Computed values

Task: estimate the PBEsol+D3(BJ)+U result for chalcopyrite copper aluminum disulfide (uniaxially strained by +2% along [001]).
Answer: average volume per atom 17.7 Å3/atom
Experiment gives unstrained CuAlS2 (I-42d) a volume of 18.57 Å³/atom (diffraction).